Simulation summary

Compound, Space group, System, Theory, Remark, Result, experimental value
ordered Ba₃Mo₀.₅W₀.₅O₆, R3̄, +2% biaxial strain in the (10-10) plane, PET-MAD-S 1.6 (machine-learned potential), -, cell volume per atom 18.7 Å3/atom, -
TaCoCu4, F-43m, -, r2SCAN, -, cell volume per atom 12.2 Å3/atom, -
BiS (bismuth monosulfide), C2/m, at 3 GPa, BEEF-vdW, -, electronic density of states near the Fermi level (within about 0.4 eV) 0.392 states/eV per atom, -
Hg₃Zn₃Se₄Te₂, Cm, -1.6% biaxial strain in the (100) plane, SG4, -, cell volume per atom 27.0 Å3/atom, -
ZrGe (zirconium monogermanide), Pnma, -, SOGGA, -, computed electronic band gap 0.00 eV, "band gap 0 eV (metallic, no gap)"
MoMnF₅, C2/c, -, vdW-DF-C09, doubtful: it includes the strain energy of another functional's geometry, formation enthalpy -2.40 eV/atom, -
FePd₂Au, P4/mmm, spins 120° spiral, AM05, -, total magnetic moment per atom 0.00 μB per atom, -
Ca₂SrAl₂As₄, C2/m, -, PET-MAD-S 1.6 (machine-learned potential), without LO-TO splitting, highest optical phonon frequency at Γ 378 cm^-1, -
C6H2F4O2, P21/c, at 1.5 GPa, r2SCAN+D3(BJ), -, computed electronic band gap 3.27 eV, -
KScTe₂, R3̄m, -, PBEsol, -, bulk modulus K 33 GPa, -
ZrCoNiZn, F222, -1.5% biaxial strain in the (110) plane, PBEsol, doubtful: it relaxed to a cell whose proportions differ from the given one's by over 8%, cell volume per atom 13.4 Å3/atom, -
rock salt zinc monoxide, -, -, LDA+U, -, cell volume per atom 8.4 Å3/atom, "ZnO (P63mc): volume 11.90 Å³/atom (293 K, diffraction)"
BaSr3Au4Si4, C2/m, -, SevenNet-l3i5 (machine-learned potential), -, bulk modulus K 60 GPa, -
WCo₃Si₅, I4̄m2, -, AM05, -, computed electronic band gap 0.00 eV, -
KLiMnO₂, C2/m, spins ferromagnetic, HISS, -, me* 0.48 mₑ, -
ScAgSe₂, P3̄m1, +1.5% biaxial strain in the (10-10) plane, PET-OMat-S (machine-learned potential), -, cell volume per atom 22.4 Å3/atom, -
ordered SrRhGe₀.₅Si₀.₅, P4mm, -, HSE06, doubtful: it includes the strain energy of another functional's geometry, formation enthalpy -0.87 eV/atom, -
NbAgCu₄, F4̄3m, -, HSE06, -, cell volume per atom 13.6 Å3/atom, -
Na2InAlSe4, I-4, -, r2SCAN, -, bulk modulus K 29 GPa, -
beta-brass (CuZn), -, -, WC, -, electronic density of states near the Fermi level (within about 0.2 eV) 0.244 states/eV per atom; mean Fermi velocity ⟨vF⟩ 12.97 10⁵ m/s, -
Li₆TaBiO₈, Fmm2, -1% uniaxial strain along [010], PBEsol, -, strain energy Es 0.427 meV atom⁻¹; uniaxial stress (tension positive) -1.406 GPa, -
BaSn, P6₃/mmc, -, mBEEF, -, cell volume per atom 43.3 Å3/atom, BaSn (Cmcm): volume 38.53 Å³/atom (diffraction)
Rb2SiH6, Fm-3m, -, RPA@r2SCAN, -, formation enthalpy -0.24 eV/atom, -
Li₂ThAs₂, P3̄m1, -, PET-OMat-S (machine-learned potential), -, frequency of the lowest Γ-point optical mode (negative values denote imaginary frequencies) 120.2 cm^-1, -